First-principles data

NbTe₄ (niobium telluride) in P4/mcc, tetragonal by DFT-r2SCAN -> volume 30.2 Å³/atom; vs expt.: volume = 28.88 Å³/atom (diffraction)
Sr₄O₃F₂ in C2/m, monoclinic by optPBE-vdW (remark: doubtful: it includes the strain energy of another functional's geometry) -> formation energy from the elements -3.31 eV/atom
intermetallic La₂Ag₄ZnGa₃ in P4̄m2, tetragonal, neutral gallium monovacancy (4-fold site), calculated in a cell of 30 atoms by DFT (LDA) -> average DOS within approximately ±0.4 eV of the Fermi level 0.651 states/eV per atom
Mo₃TiSe₇Te in P1, triclinic, selenium-site chlorine (site 3 of 7), 1 out of 14 by HSE06+D3(BJ) -> energy of substitution 0.14 eV
MnScAsO in P4/nmm, tetragonal, scandium-site hafnium, 1 out of 8 by DFT-PBEsol -> a-axis lattice constant 3.660 Å, c 8.094 Å, average distance from the dopant site to its 4 nearest neighbors 2.092 Å, change in average atomic volume -0.857 %
IrPt2B2 in C2/m by DFT-HSE06 -> average DOS within approximately ±0.2 eV of the Fermi level 0.239 states/eV per atom
Ba2ZrSnO6 in Fm-3m by DFT-HSE06 -> theoretical maximum bandgap in the neighbourhood of the Fermi energy 5.942 eV, theoretical E_gap (HOMO-LUMO) 5.942 eV; vs expt.: BaZr0.5Sn0.5O3 (alloy, Pm-3m): band gap = 4.2 eV (UV-vis diffuse reflectance at room temperature)
NaLiTe (sodium lithium telluride) in P4/nmm, tetragonal, (1 0 0) face, film thickness 9.0 Å by evGW0@r²SCAN -> theoretical band-gap energy 4.23 eV
NbTi₅C₆ (niobium titanium carbide) in P2/m, monoclinic, neutral niobium-on-titanium antisite defect (site 2 of 3), calculated in a cell of 24 atoms by DFT (LDA) -> average DOS within approximately ±0.4 eV of the Fermi level 0.258 states/eV per atom
reidite (ZrSiO₄) in I4₁/a, tetragonal, zirconium-site copper, 1 out of 8 by DFT-r2SCAN (remark: doubtful: the cells may differ in a second way, such as a distortion that only some of them made, so their differences needn't come from the stated change) -> average distance from the dopant site to its 8 nearest neighbors 2.259 Å
Cs₂SnCl₆ (cesium tin chloride) in P3̄m1, trigonal, (101̄0) face, film thickness 6.2 Å by vdW-DF2 (remark: doubtful: it includes the strain energy of another functional's geometry) -> surface energy σ 0.18 J/m2
CdMgSSe in P3m1, trigonal, magnesium-site indium (next to 4 Se), 1 out of 8 by DFT-PBEsol -> theoretical maximum bandgap in the neighbourhood of the Fermi energy 1.311 eV, theoretical E_gap (HOMO-LUMO) 0.000 eV
CrNi5 in P4/mmm, (110) surface, 6.9 Å film by DFT-PBEsol (remark: doubtful) -> theoretical band-gap energy 0.00 eV
Hg₄TeSO₈ in P2, monoclinic by rev-vdW-DF2 -> formation energy from the elements -0.82 eV/atom
rhombohedral AlLaO₃ in R3̄c, rhombohedral, lanthanum-site sodium, 1 out of 8 by TM (remark: doubtful: it includes the strain energy of another functional's geometry) -> energy of substitution 8.10 eV
W4MoS6Te4 in Cm, sheet, 2 layers by r²SCAN+D3(BJ) -> avg. NN distance r_NN 2.483 Å, height difference Δz between the highest and lowest atoms 10.80 Å, mean layer spacing 6.795 Å
SrLaTeSe in R3m, (11-20) surface, 11.0 Å film by TASK -> average DOS within approximately ±0.2 eV of the Fermi level 0.351 states/eV per atom
In3Ga2As5 in C2, (100) surface, 14.0 Å film by r²SCAN+D3(BJ) -> theoretical minimum direct band gap 1.181 eV
intermetallic La₂Au₂Ga in P4/mbm, tetragonal, lanthanum-site lutetium, 1 out of 12 by DFT-PBEsol -> average DOS within approximately ±0.4 eV of the Fermi level 0.691 states/eV per atom
InBiO₂ (indium bismuth oxide) in R3̄m, rhombohedral, (112̄0) face, film thickness 8.4 Å by DFT-HSE06 -> average DOS within approximately ±0.2 eV of the Fermi level 0.221 states/eV per atom
CaZnAs (calcium zinc arsenide) in C2/m, monoclinic, (0 1 0) face, film thickness 8.4 Å by DFT (LDA) -> E_vac − E_VBM 3.53 eV
Ti4Ru5Si in P4/mmm, neutral Si-on-Ru antisite (site 3 of 3), 40-atom cell by DFT-r2SCAN -> maximum host-atom displacement Δr_max 0.222 Å
Cd₃MgS₃Se(112̄0) surface in P3m1, trigonal, film thickness 6.2 Å by DFT-r2SCAN -> E_vac − E_VBM 6.23 eV
LaNi4Si in Cmmm, neutral Si vacancy, 36-atom cell by DFT-PBEsol -> average DOS within approximately ±0.4 eV of the Fermi level 0.610 states/eV per atom
Cs4KAu5 in P4/mmm by WC -> conduction-band effective mass 0.21 m_0
Ga₂Te₂BrI in Cm, monoclinic, neutral bromine monovacancy, relative to the pure elements, supercell of 36 atoms by rVV10 -> ΔE_f 2.47 eV
Ba₂AuN₂ (barium gold nitride) in C2/c, monoclinic by DFT-HSE06 -> average DOS within approximately ±0.2 eV of the Fermi level 0.374 states/eV per atom
intermetallic TiWCu in P4/nmm, tetragonal by vdW-DF -> average DOS within approximately ±0.2 eV of the Fermi level 0.516 states/eV per atom
RbNaMgO₂ (rubidium sodium magnesium oxide), (001)-oriented film, thickness t ≈ 9 Å (ordered-cell indices), K substitution at the outermost Rb sites by HSEsol+SOC -> E_vac − E_VBM 4.49 eV
Sc₆As₂S in C2/m, monoclinic by SevenNet-l3i5 (machine-learned potential) -> volume 20.5 Å³/atom
Pt2Pd2Ni5 in C2/m, (100) surface, 20.8 Å film by DFT-HSE06 (remark: doubtful: it includes the strain energy of another functional's geometry) -> surface energy σ 1.73 J/m2
Ni2InGa2, (10-10) film, about 11 Å thick (on the ordered crystal's own axes), with Pb for the outermost Ga by DFT-r2SCAN -> electron work function 4.13 eV